DFT results

TaMoCo₃Ni₃ [Amm2] by PET-OMat-S (machine-learned potential) (remark: without LO-TO splitting) => highest Γ-point phonon frequency 279 cm^-1
scheelite-type CaMoO4 [I41/a] by r2SCAN => G_H 41.22 GPa, E_Hill 106.5 GPa, elastic stiffness constant C11 151.8 GPa, elastic stiffness constant C12 66.35 GPa, elastic stiffness constant C13 50.00 GPa [measured: shear modulus 40 GPa (tetragonal, single crystal, 298 K, Hill average of single-crystal constants, adiabatic, ultrasonic pulse), Young's modulus 103 GPa, C11 144 GPa (powellite, single crystal, 298 K), C12 64.8 GPa (single crystal, 293 K), C13 44.8 GPa (single crystal, 293 K)]
FeSi-type PtAl by rev-vdW-DF2 (remark: doubtful: it includes the strain energy of another functional's geometry) => formation energy from the elements -1.02 eV atom⁻¹ [measured: formation enthalpy -199.9 kJ/mol, or -1.036 eV/atom (quoted from the de Boer and Pretorius compilations)]
Sc₃Rh₂Pt [P4/mmm] by PBEsol (remark: doubtful: the k-mesh, or the interpolation on it, may be too coarse) => D(E) averaged from about 0.2 eV below to about 0.2 eV above E_F 0.472 states/eV per atom